{"compound": "(110) sphalerite ZnTe surface", "system": "8.6 Å film", "method": "RPBE", "valence band maximum below the vacuum level [eV]": 5.1, "lab value": "ionisation energy = 5.76 eV ((110) face)"}
{"compound": "triclinic Cd₈Zn₄Se₅S₃Te₄", "space_group": "P1", "method": "PBEsol", "m_e* [m0]": 0.08}